First-principles data

| formula | symmetry | case | theory | remark | result | experiment |
|---|---|---|---|---|---|---|
| Fe(110) with an adatom | - | reaction FeCl2* + PMe3(g) → FeCl2(PMe3)* at the added Fe atom (originally bonded to 4 Fe), 1.44 nm² cell | RPBE//r2SCAN+rVV10 | not checked against measurements; a ligand lies nearer to the terrace than to the adatom; a state may be metastable | reaction energy of the ligand's uptake -0.88 eV | - |
| gas-phase dissociation InCl(NMe3)⁻ → In(NMe3)⁻ (as loosely held pieces) + Cl | - | - | ωB97M-V//ωB97X-D3(BJ) | not checked against measurements | dissociation energy at 0 K 4.74 eV | - |
| Al2O3 on In0.5Ga0.5As(110) | - | As atom (bonded to 2 Ga at 2.52 to 2.56 Å, 1 As at 2.57 Å and 1 In at 2.78 Å; 1.8 Å from the defect's centre; 1.4 Å into the In0.5Ga0.5As from the interface) at an As dangling bond (backed by two Ga and one In) with added F (charge 0; 0.3 Å into the amorphous Al2O3 from the interface) in a stack | r2SCAN ΔSCF on HSE06 geometries | atoms' shifts narrowly missed their lab check; one small model of the interface; the alloy is an ordered stand-in; the passivant doesn't stay bonded at the defect; the defect has rebonded away from its first site | core-level As 3d binding-energy shift (relative to the same atom without the defect) -0.26 eV | - |
| aqueous cleavage of the Si-O bond of Si(C(CH3)3)(CH3)2-OSiH3 (a cluster model of a silylated oxide or low-k film) by HF with H3O⁺ | - | 3 more waters included explicitly, 1 mol dm⁻³ etchant with its components already associated, proceeds directly with no adduct | LC-ωPBE-D3(BJ)/SMD//B3LYP-D4 | this method missed its lab check | Gibbs energy of the reactant complex relative to the separated reactants (25 °C) 20.6 kJ/mol; Gibbs energy of the transition state relative to the separated reactants (Si-F forms, Si-O breaks and 3 H transfers, 25 °C) 108.6 kJ/mol; Gibbs energy of the product complex relative to the separated reactants (25 °C) 14.9 kJ/mol | - |
| hydroxylated α-Al$_2$O$_3$(0001) with 15.3 bridging OH per nm² | - | reaction O-H* + (O)2Ti(OiPr)2* → (O)3Ti(OiPr)* + iPrOH (later ligand exchange; following O-H* + Ti(OiPr)4 → O-Ti(OiPr)3* + iPrOH and then O-H* + O-Ti(OiPr)3* → (O)2Ti(OiPr)2* + iPrOH; the grafted Ti is bonded to two O and one OH of the surface), 1.37 nm² surface cell | transition-state theory on r2SCAN+rVV10 | this method missed its lab check on barriers; the products lie above the transition state | log10 of the rate constant of crossing the barrier in s⁻¹ (from the start of the path, 100 °C) 9.2; log10 of the rate constant of crossing the barrier in s⁻¹ (from the start of the path, 200 °C) 10.0; log10 of the rate constant of crossing the barrier in s⁻¹ (from the start of the path, 300 °C) 10.5; log10 of the rate constant of crossing the barrier in s⁻¹ (from the start of the path, 400 °C) 10.8 | - |
| Ta4N3 | I4/mmm | Be migration by the interstitial mechanism, vacancy-ordered rock-salt structure | optB86b-vdW on r2SCAN geometries | not checked against measurements; a lower path may be missing | migration barrier (within the (001) plane) 4.31 eV; upper bound on the migration barrier (in all three dimensions) 4.70 eV; solution energy at the highest saddle (against bulk Be) 5.58 eV | - |
| α-cristobalite SiO$_2$(101) terminated by 4.9 non-geminal single silanol groups per nm² | - | reaction O-GaCl2* + H → O-GaCl* + HCl (ligand's removal by a hydrogen atom; following O-H* + GaCl3 → O-GaCl2* + HCl; the grafted Ga is bonded to one O and one OH of the surface), surface cell area 1.63 nm² | r2SCAN+rVV10 | - | Bader charge of the reacting Ga atom at the transition state 1.64 e; Bader charge of the reacting Cl atom at the transition state -0.48 e; Bader charge of the reacting H atom at the transition state 0.09 e | - |
| 2H-WS2 | P63/mmc | Ti on W's site, 2H polytype, at the measured lattice, charge 0, atom: W with 6 S at 2.39 to 2.40 Å, 3.2 Å from the defect | r²SCAN | - | Bader charge of W (ground state) 1.36 e; change in the Bader charge of W (from the perfect crystal) 0.00 e | - |
| fluorinated wurtzite ZnO(10-10), with 11.9 F per nm² | - | surface Zn atom (bonded to F and 2 O, and to Cl of the adsorbate; 1.0 Å below the adsorbate-free surface's top heavy atom) beside reacted BCl3 (split into BCl2 (on O) and Cl (on Zn)), coverage 0.75 per nm² | HSE06 ΔSCF on r2SCAN+rVV10 geometries | its lab check passed, but had no case like this; the surface is metastable, as it has a lower form; other products may be lower | core-level Zn 2p3/2 binding-energy shift (relative to the substrate's own line) 0.87 eV | - |
| bare Al(111) | - | ordered monolayer of the amine C12H27N (R-NH2 → RNH2*, R = dodecyl), 3.63 molecules per nm², 1 per cell | r2SCAN+rVV10 on rev-vdW-DF2 geometries | this kind of calculation missed its lab check; such changes were mostly too negative; a thicker slab binds a little more weakly | change in work function on coating -2.52 eV | - |
| reaction AlH3(N(CH3)3)* → AlH2(N(CH3)3)* + H* on Al-terminated Al3Ta(110) precovered with 8.6 CH3O per nm² | - | 1.4 nm² surface supercell | RPBE//rev-vdW-DF2 | the layer has a lower arrangement that the search missed; the surface itself rearranges; the layer rearranges into a higher form than its reference, and a lower one may exist; only an estimate, as no saddle converged; it binds differently on the clean surface; the clean surface's value is doubtful | energy of the transition state less that on the clean surface, both relative to the gas 2.17 eV | - |
| Ge | - | $\mathrm{Si_{Ge}}$–$\mathrm{P_{Ge}}$, at the measured lattice, charge +1, C3v symmetry, local vibrational mode: the 2nd highest of 3, 2-fold degenerate | HSE | - | harmonic wavenumber (64-site cell, one k-point) 395 cm-1 | - |
| β-Si$_3$N$_4$(0001) functionalized with NH$_2$ at 6.0/nm² and NH at 6.0/nm² | - | band of the symmetric N-H stretch of NH2 bonded to Hf (the higher in wavenumber of 2 such; one mode per cell) at the reacting site after the step N-HfCl2(NH2)* + NH3 → N-HfCl(NH2)2* + HCl (earlier: HfCl4 binds at N-H and loses Cl as HCl, then NH3 replaces the grafted group's Cl with NH2, releasing HCl), 1.5 nm² supercell | GGA-PBEsol | such values missed their lab check in r2SCAN+rVV10; the product may have lower forms | harmonic wavenumber 3403 cm-1 | - |
| Ta3B4 | Immm | - | GGA-PBEsol | - | lattice constant a 3.1236 Å; lattice constant b 3.2699 Å; lattice constant c 13.9669 Å | a = 3.133 Å (on the paper's own axes) |
| HfZrO4 | Pc | Au on Hf's site, polar orthorhombic phase, Hf and Zr in alternate (001) planes, charge 0, spin 1/2, about C1 symmetry, nucleus: O with 2 Hf at 2.04 to 2.12 Å and 1 Zr at 2.16 Å, 2.52 Å from the atom with the most spin | r2SCAN on HSE06 geometries | in a test radical the isotropic part was over 25% off the all-electron value | isotropic ¹⁷O hyperfine coupling a -13.4 MHz; axial ¹⁷O hyperfine coupling b (A∥ = a + 2b) -10.1 MHz | - |
| Si(111)-(2×2) with adatoms, clean | - | reaction SiCl4(g) → SiCl3* + Cl* (dissociative adsorption; SiCl3 goes to the Si rest atom and Cl to the Si adatom) at an adatom and the nearest rest atom (bare Si and bare Si), 1.54 nm² surface cell | transition-state theory on r2SCAN+rVV10 | this method missed its lab check on barriers; the saddle may be that of another motion | log10 of the rate constant of crossing the barrier in s⁻¹ (from the adsorbed state, 800 °C) 10.1; log10 of the rate constant of crossing the barrier in s⁻¹ (from the adsorbed state, 1000 °C) 10.3 | - |
| Ta5N6 | P63/mcm | interstitial Li | PBEsol on r2SCAN geometries | not checked against measurements | solution energy (against bulk Li) -1.10 eV | - |
| bare W(110) | - | band of the scissor of CH2 bonded to C and Ru (mixed with the C-C stretch of CH2 bonded to C and Ru; 2 modes per cell) at the reacting site after the step Ru(dmbd)(CO)3 → Ru(dmbd)(CO)2* + CO* (dmbd = 2,3-dimethylbutadiene), 1.1 nm² cell | GGA-PBEsol | not checked against measurements; the product may have lower forms | infrared intensity (per cell, field normal to the surface) 0.0 km/mol | - |
| gas-phase dissociative ionization e⁻ + La(NH2)(OiPr)2 → La(OiPr)2⁺ + NH2 + 2 e⁻ | - | - | B2GP-PLYP-D3(BJ)//ωB97X-D3(BJ) | not checked against measurements | thermochemical threshold energy at 0 K 8.49 eV | - |
| beta-Ga$_2$O$_3$ | - | $\mathrm{O_{i}}$–$\mathrm{Zr_{Ga}}$, charge 0, spin 1/2, on the Ga site with 6 O at a mean 2.00 Å, about C1 symmetry, nucleus: Ga with 4 O at 1.83 to 1.89 Å, 2.38 Å from the atom with the most spin | r2SCAN on HSE06 geometries | this charge is never the stable one; the isotropic part lacks core polarization; in a test radical the isotropic part was over 25% off the all-electron value | isotropic ⁶⁹Ga hyperfine coupling a -40.5 MHz; axial ⁶⁹Ga hyperfine coupling b (A∥ = a + 2b) -1.08 MHz | - |
| amorphous HfO$_2$ with 6.7 OH per nm², then with OH replaced by F at 5.0 per nm² | - | recoil ejection of HfF from the surface, outward-normal kick to the whole HfF group incl. shared ligands, 5 Hf-O and 1 F-Hf bonds to the surface, Hf 4.36 Å below the highest atom, 1.19 nm² cell, 0 K, one trajectory, 26.71 eV recoil, departing fragment = kicked atoms plus ligands that stayed on them, minus any that broke away | r2SCAN molecular dynamics | may be off, as the trajectory didn't conserve energy well; a learned potential made the glass | force pulling the departing fragment back (at 94.3 fs) -0.40 eV/Å; force pulling the departing fragment back (at 112.3 fs) 7.23 eV/Å; force pulling the departing fragment back (at 136.3 fs) -2.32 eV/Å; force pulling the departing fragment back (at 157.3 fs) 1.74 eV/Å; force pulling the departing fragment back (at 181.3 fs) 6.23 eV/Å; force pulling the departing fragment back (at 211.3 fs) -3.05 eV/Å | - |
| the reaction H2O* → OH* + H* on Ir(111) precovered with 1.9 (MeCp) per nm² | - | 1.61 nm² cell | RPBE//rev-vdW-DF2 | it binds differently on the clean surface; the clean surface's cell may differ in width | energy of the transition state less that on the clean surface, both relative to the gas 0.08 eV | - |
| Ni$_2$Al$_3$ | P$\bar{3}$m1, no. 164 | free-standing (10$\bar{1}$0) slab, 0.42 nm thick,, 4-layer slab, Al-terminated on both sides | r²SCAN | not checked against measurements | excess energy over the bulk crystal (0 K, surplus atoms referred to Al metal) 0.625 eV/atom; excess energy per nominal surface area (0 K, surplus atoms referred to Al metal) 1.54 J/m² | - |
| amorphous In-Ga-Zn oxide (In:Ga:Zn = 2:1:3) | - | O atom (bonded to 1 In, 1 Ga and 1 Zn; to 1 In, 1 Ga and 2 Zn without the defect; 3.71 Å from the defect) at an O vacancy (charge 0; the missing O was bonded to 1 In, 1 Ga and 2 Zn; nearest metals Zn at 1.6 Å, Zn at 1.6 Å, In at 2.0 Å, Ga at 2.3 Å and Zn at 3.3 Å) | r²SCAN | such values missed their lab check; a learned potential made the glass | quadrupole coupling C_Q of ¹⁷O 2.75 MHz; field-gradient asymmetry η 0.68 | - |
| a-TiSi$_2$O$_6$ | - | one N2 molecule, at one cell's bottleneck, in a ring of 2 Ti, 4 Si and 6 O atoms, centred 2.24 Å from the nearest atom of the undisturbed glass, closest contact N to O 2.55 Å | rev-vdW-DF2 on r2SCAN+rVV10 geometries | not checked against measurements; a learned potential made the glass; bonds of the glass change | barrier to permeation (highest point of the easiest path through the glass, relative to the free gas) 0.98 eV; barrier to diffusion (highest point of the easiest path through the glass, relative to the lowest site) 1.23 eV | - |
| hexagonal La$_2$O$_3$ | P$\bar{3}$m1, no. 164 | $\mathrm{H_{i}}$ center, charge -1, D3d symmetry, local vibrational mode: the 2nd highest of 3 | PBEsol at r2SCAN's lattice | - | harmonic wavenumber (70-site cell, one k-point) 714 cm-1 | - |
| HfSiO$_4$ | I4$_1$/amd, no. 141 | $\mathrm{N_{O}}$–$\mathrm{N_{O}}$, charge -1, spin 1/2, about C1 symmetry, nucleus: N with 1 Si at 1.70 Å and 2 Hf at 2.14 to 2.24 Å, part of the defect and with the most spin | DD-PBE0 on HSE06 geometries | this charge is never the stable one | isotropic ¹⁴N hyperfine coupling a 22.3 MHz; axial ¹⁴N hyperfine coupling b (A∥ = a + 2b) 35.3 MHz; quadrupole coupling eQVzz/h of ¹⁴N 5.44 MHz; net spin on the atom (in its Voronoi cell) 0.772 electrons | - |
| paraguanajuatite (Bi$_2$Se$_3$) | - | $\mathrm{Li_{i}}$ center, best-case growth conditions for incorporation, μ_Li = -1.84 eV with the elemental standard state as zero | r2SCAN+rVV10 with HSE06 band edges | a lower state may be missing; not checked against measurements | formation energy with Fermi level at valence band top (charge +1) -0.45 eV; formation energy with Fermi level in mid gap -0.04 eV | - |
| single indium atom on the ruthenium (0001) surface covered by a full monolayer of hydrogen at fcc hollow sites | - | - | r2SCAN+rVV10 | this method missed its lab check on barriers | hopping diffusion barrier in the easiest direction 0.078 eV | - |
| fluorinated anatase TiO$_2$(101) at 10.3 F/nm² | - | reaction TiI* + F* + HI(g) → TiI2* + HF(g) at a top Ti atom (originally bonded to 4 O and 2 F), surface unit cell of 1.16 nm² | r2SCAN+rVV10 | not checked against measurements; a state may be metastable | reaction energy of the ligand's uptake 0.68 eV | - |
| the gas-phase ligand exchange Al(CH3CH(CH3)O)(CH3)2 + SiCl(CH3)3 → Al(CH3CH(CH3)O)(CH3)Cl + Si(CH3)4 | - | - | ωB97X-D3(BJ) | - | Al-C distance (reacting bond in the first reactant) 1.95 Å; Al-C Mayer bond order (reacting bond in the first reactant) 1.08; Hirshfeld charge on the Al in the first reactant 0.61 e; Si-Cl distance (reacting bond in the second reactant) 2.08 Å; Si-Cl Mayer bond order (reacting bond in the second reactant) 1.09; Hirshfeld charge on the Si in the second reactant 0.39 e | - |
| InGaZnO$_4$ | P2/m, no. 10 | $\mathrm{Ir_{Ga}}$ center, Ga and Zn ordered in rows, charge 0, spin 1, about Cs symmetry, nucleus: Zn with 4 O at 1.96 to 2.00 Å, 3.44 Å from the atom with the most spin, mean of 2 alike | DD-PBE0 on HSE06 geometries | - | quadrupole coupling eQVzz/h of ⁶⁷Zn 5.38 MHz; net spin on the atom (in its Voronoi cell) 0.008 electrons | - |